With PBE+D3(BJ), we obtain for Ti₂Cl₃I₃ in Pm (under uniaxial strain of +1.5% in the [010] direction) a V/N of 29.7 A^3/atom.
With SevenNet-0 (machine-learned potential), we obtain for Ti₂CoCu in P4/mmm (ε_biax = -2% in the (100) plane) a V/N of 13.7 A^3/atom.
With DFT (PBEsol), we obtain for hexagonal lithium peroxide (ε_biax = +1.5% in the (0001) plane) a V/N of 8.2 A^3/atom. In experiments on unstrained LiO (P63/mmc), the volume is 8.47 Å³/atom (diffraction).
With DFT (r2SCAN), we obtain for Hg₅S₄Te in I4̄m2 a V/N of 27.9 A^3/atom.